Computed values

Experiment gives unstrained Ga2O3 (C2/m) a volume of 10.44 Å³/atom (273 K, diffraction). LDA predicts that β-Ga2O3 in C2/m (+1% biaxial strain in the (001) plane) has a volume of 10.5 Å³/atom.
PBEsol predicts that MgZn₄SSe₄ in R3m, rhombohedral (at 4.5 GPa) has a volume of 21.0 Å³/atom.